{"compound": "TiMoCSn", "space_group": "Pmm2", "system": "P = 6 GPa", "method": "DFT (PBEsol)", "DOS within ~0.2 eV of E_F [states/eV per atom]": 0.948}
{"compound": "beta-brass (CuZn)", "space_group": "Pm-3m", "method": "r2SCAN meta-GGA", "DOS within ~0.2 eV of E_F [states/eV per atom]": 0.231, "Fermi-surface average of v_F [10⁵ m/s]": 14.27}
{"compound": "HfTiSi4", "space_group": "Amm2", "system": "under biaxial strain of +3% in the (001) plane", "method": "r2SCAN meta-GGA", "DOS within ~0.2 eV of E_F [states/eV per atom]": 0.265}
{"compound": "PtSn4", "space_group": "Ccce", "method": "MS2", "DOS within ~0.2 eV of E_F [states/eV per atom]": 0.311}
{"compound": "Cs2CuAlI6", "space_group": "Fm-3m", "method": "DFT (PBE)", "remark": "doubtful", "DOS within ~0.2 eV of E_F [states/eV per atom]": 0.132}
{"compound": "cubic BaCrO3", "method": "DFT-LDA", "remark": "not the ground state", "DOS within ~0.2 eV of E_F [states/eV per atom]": 0.785, "spin polarization ratio near the Fermi energy [%]": 79.98, "maximum atom-resolved spin moment [μB]": 1.539, "Voigt–Reuss–Hill shear modulus [GPa]": 108.9, "VRH Young's modulus [GPa]": 273.0, "elastic stiffness constant C11 [GPa]": 271.8}
{"compound": "cubic Laves phase ScAl2", "system": "P = 6 GPa", "method": "DFT (PBEsol)", "DOS within ~0.2 eV of E_F [states/eV per atom]": 0.592, "melting point [K]": 1932, "experimental value": "ScAl2 (Fd-3m) at ambient pressure: melting point 1693 K"}
{"compound": "TiGeSi", "space_group": "Fdd2", "method": "DFT-LDA", "DOS within ~0.2 eV of E_F [states/eV per atom]": 0.352}
{"compound": "Ni3Au2Cd3", "space_group": "Pmmm", "system": "under biaxial strain of -0.8% in the (001) plane", "method": "DFT (PBE)", "DOS within ~0.2 eV of E_F [states/eV per atom]": 0.422, "strain energy [meV/atom]": 0.983, "average in-plane stress (σ_xx + σ_yy)/2 (tensile > 0) [GPa]": -1.147}
{"compound": "C40 vanadium disilicide", "space_group": "P6_422", "method": "DFT (PBE)", "DOS within ~0.2 eV of E_F [states/eV per atom]": 0.577}
{"compound": "RhAl", "space_group": "Pm-3m", "system": "on the lattice of RhIn", "method": "DFT (PBE)", "DOS within ~0.2 eV of E_F [states/eV per atom]": 0.461, "Drude ħω_p (rms average over x, y and z) [eV]": 4.304, "product of resistivity and electron mean free path, averaged over directions [10⁻¹⁶ Ω m²]": 17.88}
{"compound": "Y2PtZn", "space_group": "P4/mmm", "system": "under biaxial strain of +1% in the (001) plane", "method": "r2SCAN meta-GGA", "DOS within ~0.2 eV of E_F [states/eV per atom]": 0.540, "Fermi-surface average of v_F [10⁵ m/s]": 5.308, "strain energy [meV/atom]": 1.931, "average in-plane stress (σ_xx + σ_yy)/2 (tensile > 0) [GPa]": 1.543}
{"compound": "GeSn7", "space_group": "P-43m", "system": "uniaxial [110] strain of +1.6%, laterally clamped", "method": "optB88-vdW", "DOS within ~0.2 eV of E_F [states/eV per atom]": 0.112, "strain energy [meV/atom]": 1.781, "longitudinal stress in uniaxial tension (+) or compression (−) [GPa]": 1.032}
{"compound": "Hf5C2N3", "space_group": "I4/mmm", "method": "DFT (PBEsol)", "DOS within ~0.2 eV of E_F [states/eV per atom]": 0.232}
{"compound": "HfZrSn2Se8", "system": "2D slab, +1.5% equibiaxial in-plane strain", "method": "rSCAN", "remark": "doubtful", "DOS within ~0.2 eV of E_F [states/eV per atom]": 0.132}
{"compound": "body-centered cubic rubidium", "system": "+1% [001] uniaxial strain", "method": "RPBE", "DOS within ~0.2 eV of E_F [states/eV per atom]": 0.928, "Fermi-surface average of v_F [10⁵ m/s]": 7.402, "strain energy [meV/atom]": -0.060, "longitudinal stress in uniaxial tension (+) or compression (−) [GPa]": -0.009}
{"compound": "SrBi3", "space_group": "Pm-3m", "method": "PW91", "remark": "doubtful", "DOS within ~0.2 eV of E_F [states/eV per atom]": 0.493, "Fermi-surface average of v_F [10⁵ m/s]": 9.037}
{"compound": "Y2PTe2S", "space_group": "P-3m1", "method": "DFT (PBE)", "DOS within ~0.2 eV of E_F [states/eV per atom]": 0.977}
{"compound": "K2HfMoO6", "space_group": "P4/mmm", "method": "DFT (PBEsol)", "DOS within ~0.2 eV of E_F [states/eV per atom]": 0.108}
{"compound": "Hf2Au", "space_group": "I4/mmm", "system": "under biaxial strain of +1.5% in the (001) plane", "method": "DFT-LDA", "DOS within ~0.2 eV of E_F [states/eV per atom]": 0.396, "Fermi-surface average of v_F [10⁵ m/s]": 4.579}
{"compound": "Ta2Nb3N5", "space_group": "R-3m", "method": "DFT (PBEsol)", "DOS within ~0.2 eV of E_F [states/eV per atom]": 0.443}
{"compound": "W3MoC4", "space_group": "Amm2", "method": "RPBE", "DOS within ~0.2 eV of E_F [states/eV per atom]": 0.171}
{"compound": "ZrTiSi2", "space_group": "Pmn21", "system": "-0.5% biaxial strain in the (001) plane", "method": "DFT (PBEsol)", "DOS within ~0.2 eV of E_F [states/eV per atom]": 0.292, "strain energy [meV/atom]": 1.084, "average in-plane stress (σ_xx + σ_yy)/2 (tensile > 0) [GPa]": -1.692}
{"compound": "SrCaTa2O6", "space_group": "P4/mmm", "method": "DFT (PBE)", "DOS within ~0.2 eV of E_F [states/eV per atom]": 0.247}